DFT results

[r2SCAN meta-GGA] BiAu₃Te₄ (C2/m, monoclinic), on the lattice of Ag3BiTe4: average nearest-neighbor distance ⟨d_NN⟩ = 2.828 Å, ⟨d⟩ from the Au site to its 6 NNs = 3.022 Å
[SevenNet-0 (machine-learned potential)] TiWSi2 (Pmn21): incompressibility = 180 GPa
[HSE06 hybrid DFT] RhNaO₂ (Fd3̄m, cubic): theoretical VBM–CBM gap = 3.32 eV; vs experiment: RhNaO2 (R-3m): band gap 1.8 eV (298 K, UV-vis diffuse reflectance)
[HSE06+D3] α-CO (P213), at 0.5 GPa (remark: doubtful: two programs disagree under rVV10): min. optical phonon freq. at Γ (imag. as negative) = 33.32 1/cm
[r2SCAN meta-GGA] Cu3Au-type SnPt₃, +1% biaxial strain in the (111) plane: average volume per atom = 16.5 Å³ per atom; vs experiment: unstrained SnPt3 (Pm-3m): volume 16.00 Å³/atom (diffraction)
[SevenNet-0 (machine-learned potential)] CoMnB (Ima2, orthorhombic): arithmetic mean of the Voigt and Reuss shear moduli = 84.24 GPa, aggregate Young's modulus Y (VRH) = 220.6 GPa, highest phonon frequency at q = 0 for the cell used in the calculation = 538.8 1/cm, Poisson's ratio (Voigt–Reuss–Hill average) = 0.309, polycrystalline P-wave velocity = 6.266 km s⁻¹, v_t (polycrystal) = 3.294 km s⁻¹
[DFT (PBEsol)] zinc-blende indium(III) phosphide (F4̄3m, cubic), +2.4% uniaxial strain along [110]: average volume per atom = 25.6 Å³ per atom; vs experiment: unstrained InP (F-43m): volume 25.41 Å³/atom (diffraction)
[PET-OMAD-S (machine-learned potential)] Y3In3ZrTe8 (R-3m): arithmetic mean of the Voigt and Reuss shear moduli = 21.93 GPa, aggregate Young's modulus Y (VRH) = 51.86 GPa, elastic stiffness coefficient c11 = 57.10 GPa, elastic stiffness coefficient c12 = 10.89 GPa, elastic stiffness coefficient c13 = 15.80 GPa, elastic stiffness coefficient c33 = 46.20 GPa
[SevenNet-l3i5 (machine-learned potential)] CoNb₅ (P2/m, monoclinic): average volume per atom = 17.3 Å³ per atom
[r2SCAN meta-GGA] SnLi₂GeBr₆ (R3, rhombohedral) (remark: doubtful: this method may have relaxed the cell to another structure than the given one): static dielectric constant = 9.7
[DFT-LDA] ZrTi2Al2 (P4/mbm) (remark: doubtful: it includes the strain energy of another functional's geometry): E_form = -0.31 eV per atom
[r2SCAN meta-GGA] MgCd3S4 (P-43m): incompressibility = 61 GPa
[MVS] CaSr₃S₄ (P4/mmm, tetragonal): theoretical VBM–CBM gap = 3.11 eV
[DFT (PBEsol)] In2Si (I4/mcm), on the lattice of In2Al: average DOS within approximately ±0.2 eV of the Fermi level = 0.414 states/eV per atom, free-carrier plasma energy averaged over all directions = 8.804 eV, ω_p (basal plane) = 8.386 eV, c-axis unscreened plasma energy = 9.587 eV, mean ρ_0 × λ over crystal directions = 7.955 10⁻¹⁶ Ω m², (ρλ)_ab = 8.659 10⁻¹⁶ Ω m²
[MS0] Lu₂BaS₄ (Fd3̄m, cubic): E_form = -2.18 eV per atom
[DFT (PBEsol)] SrBa₂S₃ (P3̄m1, trigonal): electron band mass = 0.42 m₀